First-principles data

compound; space group; system; theory; remark; result; observed
Cs2MgCl4; I4/mmm, No. 139; -; HSE06; -; volume 32.0 Å3/atom; Cs2MgCl4 (Pnma): volume = 34.72 Å³/atom (diffraction)
YGa6; P4/nbm; (101) surface, 4.6 Å film; LDA; doubtful: it includes the strain energy of another functional's geometry; surface formation energy 1.06 J m⁻²; -